Computed values

hexagonal Zr6NiSn2 (P-62m) by r2SCAN (remark: metallic, and in good metals electrons carry most of the heat) -> Pugh ratio (K/G) 2.01, longitudinal speed of sound 5.18 km s⁻¹, transverse acoustic velocity 2.83 km s⁻¹, mean sound speed 3.16 km s⁻¹, θ_Debye 338 K, lower limit of lattice thermal conductivity 0.78 W/(m·K)
triclinic Lu4Zr3O12 (P-1) by r2SCAN -> elastic constant C45 -1.3 GPa, elastic constant C46 1.8 GPa, elastic constant C56 5.5 GPa
rhombohedral Y2AsS (R-3m) by r2SCAN -> L* 47, CIELAB a* (+ red, − green) -6, color parameter b* -16, chroma (C*ab) 17
tetragonal AgAlSe2 (silver aluminum selenide) (P4_2/m) by GW (G0W0 from r2SCAN) -> calculated Eg 3.9 eV; vs experimental value: AgAlSe2 (I-42d): band gap 2.7 eV (powder, diffuse reflectance)
tetragonal MnNi4Zn5 (P4/mmm) by r2SCAN -> Mn-3d N(EF) per eV per Mn atom 0.81, Ni-3d N(EF) per eV per Ni atom 0.38, Zn-3d N(EF) per eV per Zn atom 0.011
orthorhombic Ca4BiS2 (Cmcm) by r2SCAN+rVV10 -> total magnetic moment per atom 0.0 μ_B/atom
rhombohedral NiFe(BO3)2 (R-3) by r2SCAN+U -> mean net atomic charge of Ni from Bader analysis 1.48 e, mean net atomic charge of Fe from Bader analysis 2.03 e, mean net atomic charge of B from Bader analysis 2.42 e, mean net atomic charge of O from Bader analysis -1.39 e
orthorhombic Sr2TcO3N (Cmcm) by r2SCAN -> main component Vzz of the EFG tensor at Sr -4.34 ×10²¹ V/m², η of the EFG at Sr 0.13, absolute value of eQV_zz/h at the strontium nucleus 32.0 MHz, Sr NQR frequency ν_NQR (highest line) 5.32 MHz, main component Vzz of the EFG tensor at Tc -9.26 ×10²¹ V/m², η of the EFG at Tc 0.43